Computed values

crystal  space group  system  theory  volume [Å³/atom]  measured
triclinic C20H16Br2  P-1  pressurized to 3 GPa  rVV10  8.9  C20H16Br2 (P-1) at ambient pressure: volume = 10.60 Å³/atom (133 K, diffraction)